With PBE0, we obtain for manganese titanate-I a volume per atom of 10.8 Å³/atom. As measured, it has a volume of 10.89 Å³/atom (diffraction). With B3LYP, we obtain for apatite calcium fluoride phosphate a volume per atom of 12.8 Å³/atom. Experimentally, it has a volume of 12.55 Å³/atom (diffraction).